Rb2SnCl6 (Fm-3m): theory against experiment

Volume. In the lab it is 28.94 Å³/atom (diffraction). Calculations give 28.69 Å³/atom with MACE-MPA-0+D3(BJ) (machine-learned potential), 27.91 Å³/atom with r²SCAN+rVV10 and 25.73 Å³/atom with DFT (LDA).

Formation energy. In the lab it is -1529 kJ/mol, or -1.761 eV/atom (formation enthalpy, powder, 298 K, solution calorimetry). Calculations give -1.834 eV/atom with r²SCAN+rVV10, -1.756 eV/atom with MACE-MPA-0+D3(BJ) (machine-learned potential) and -1.714 eV/atom with DFT (LDA).

Lattice constant a. In the lab it is 10.12 Å (K2PtCl6 type (J11)) and 10.02 Å (single crystal, 105 K, single-crystal X-ray diffraction). Calculations give 9.747 Å with DFT (LDA).

Band gap. In the lab it is 4.42 eV (optical gap, powder, diffuse reflectance). Calculations give 3.71 eV with HSE06@PBE, 2.35 eV with AM05, 2.15 eV with DFT (LDA), 2.92 eV with r²SCAN+rVV10, 2.89 eV with DFT (r2SCAN), 5.37 eV with GW (G₀W₀@r²SCAN) and 3.79 eV with hybrid DFT (HSE06).

Highest zone-center phonon (calculated without LO-TO splitting). Measurements give 318.2 cm⁻¹ (single crystal, 295 K, Raman) and 318 cm⁻¹ (at room temperature, by Raman spectroscopy, on small crystals). Calculations give 315 cm⁻¹ with r²SCAN+rVV10.